Ag2Cd3Sn (space group C2/m), on the lattice of Ag2In3Sn by r²SCAN -> mean distance to the nearest neighbour 3.001 Å, mean distance from the Cd site to its 12 nearest neighbours 3.189 Å
SnTl2Br6 (space group Fm-3m, no. 225) by HSE -> calculated band gap 2.14 eV
AuInSb (space group F-43m, no. 216) by GGA-PBEsol -> lowest optical phonon at the zone centre (negative if imaginary) 93.25 cm⁻¹
AgLaSeSO8 (space group P3m1, no. 156), (0001) biaxial strain, ε = +2.4% by HSE -> volume 16.4 Å³/atom
Tl2Cu2CaBa2O8 (space group I4/mmm, no. 139), at a pressure of 16 GPa by PET-MAD-S 1.6 (machine-learned potential) -> volume 13.0 Å³/atom; vs experimental value: Tl2Cu2CaBa2O8 (I4/mmm) at ambient pressure: volume = 14.52 Å³/atom (diffraction)
AlFe4Co8Si3 (space group Pm-3m, no. 221) by PET-OMat-S (machine-learned potential) -> volume 11.2 Å³/atom
Al2Ru2La2C (space group C2/m, no. 12) by v2-sregTM -> density of states within about 0.2 eV of the Fermi level 0.583 states/eV per atom
ordered CaIn0.5Ga0.5N (space group P4mm, no. 99) by SG4 -> volume 16.7 Å³/atom
CsPbI3 (cesium lead triiodide) (space group Cmcm, no. 63) by rSCAN (remark: doubtful: it includes the strain energy of another functional's geometry) -> energy relative to the Pnma structure 12.75 meV/atom
ScLu3Sb4 (space group Pm-3m, no. 221), [111] axis strained uniaxially by +1.5% by r²SCAN -> reflectance at 589 nm 41.14 %, refractive index at 589 nm 3.661, refractive index at 193 nm 1.438, extinction coefficient at 193 nm 1.966
PdSiTe (space group Pca21), +3% biaxial strain in the (100) plane, other dimensions held by GGA-PBEsol -> energy relative to the unstrained cell 26.26 meV/atom, mean in-plane stress, positive in tension 6.531 GPa
LuScO3 (lutetium scandate) (space group R3c, no. 161) by r²SCAN -> shear modulus (Hill average) 82.10 GPa, Young's modulus (Hill average) 212.3 GPa, elastic constant C11 315.6 GPa, elastic constant C12 151.2 GPa, elastic constant C13 106.3 GPa, elastic constant C33 221.6 GPa
CdAuCaGe2 (space group I-4m2, no. 119), in the unit cell of BaAuCdGe2 by TM -> calculated band gap 0.00 eV
Al2Ti (space group I41/amd, no. 141), (001) biaxial strain, ε = -0.75% by PET-OMAD-S (machine-learned potential) -> volume 15.4 Å³/atom; vs experimental value: unstrained Al2Ti (Cmmm): volume = 16.09 Å³/atom (diffraction)
Sn4Mn4YGd2 (space group Immm, no. 71) by PET-OMat-S (machine-learned potential) (remark: not the ground state) -> volume 22.3 Å³/atom
Pt2SnSSe5 (space group P3m1, no. 156), (0001) biaxial strain, ε = -2.4% by HSE06+D3 -> calculated smallest direct gap 1.673 eV, energy relative to the unstrained cell 14.50 meV/atom, mean in-plane stress, positive in tension -4.326 GPa
Ti2ZrCaO7 (space group C2, no. 5) by r²SCAN -> mean electron effective mass 2.71 m_e
NiMo2W2 (space group P1, no. 1), (001) biaxial strain, ε = +0.75% by r²SCAN -> volume 15.0 Å³/atom
BiInNi2 (space group P4mm, no. 99) by HSE -> volume 17.5 Å³/atom
CuRuW (space group I4mm, no. 107) by GGA-PBEsol -> calculated band gap 0.00 eV
Y2S3 (yttrium(III) sulfide) (space group Fddd, no. 70), in the unit cell of Sc2S3 by mBEEF -> onset of strong absorption (10 per μm) 2.661 eV, reflectance at 589 nm 23.06 %, refractive index at 589 nm 2.848, extinction coefficient at 589 nm 0.001, refractive index at 193 nm 2.453, extinction coefficient at 193 nm 1.367; vs experimental value: unstrained Y2S3 (P21/m): refractive index = 2.61 (at 589 nm)
WHf3S4Se4 (space group R3m) by GGA-PBEsol -> formation energy -1.15 eV/atom
Sc4RhCu3 (space group P4/mmm) by GGA-PBEsol (remark: without LO-TO splitting) -> highest zone-center phonon frequency 268 cm-1
GeH3Cl (chlorogermane) (space group Cmc21, no. 36), (001) in-plane biaxial strain of +2%, no out-of-plane cell relaxation by HLE17 (remark: doubtful) -> hole mass (harmonic mean over directions) 2.364 m_e
Ca3SeTe2 (space group P-3m1, no. 164), in the unit cell of Ca3STe2 by M06-SX -> mean electron effective mass 0.33 m_e
BaKSb (space group F-43m, no. 216) by CAM-B3LYP -> calculated smallest direct gap 4.490 eV, shear modulus (Hill average) 11.41 GPa, Young's modulus (Hill average) 28.99 GPa, elastic constant C11 39.17 GPa, elastic constant C12 11.95 GPa, elastic constant C44 10.14 GPa
AlGaInSb3 (space group P3m1, no. 156) by PET-MAD-S 1.6 (machine-learned potential) -> volume 31.1 Å³/atom
CH5NO2 (space group Pc), at 4 GPa by HSE06+D3 -> volume 7.3 Å³/atom
Nb5S2 (space group I4/mmm, no. 139) by r2SCAN+D3(BJ) -> density of states within about 0.2 eV of the Fermi level 0.653 states/eV per atom, elastic constant C11 286.5 GPa, elastic constant C12 144.7 GPa, elastic constant C13 66.04 GPa, elastic constant C33 127.4 GPa, elastic constant C44 -4.07 GPa
LaHfNO2 (space group Pmma) by GGA-PBEsol (remark: doubtful: two programs disagree under PBEsol) -> mean electron effective mass 0.51 m_e
AuP3O8 (space group C2/m) by r²SCAN -> volume 12.7 Å³/atom
Pt2NbSe4STe (space group Cm, no. 8) by r²SCAN -> density of states within about 0.2 eV of the Fermi level 0.266 states/eV per atom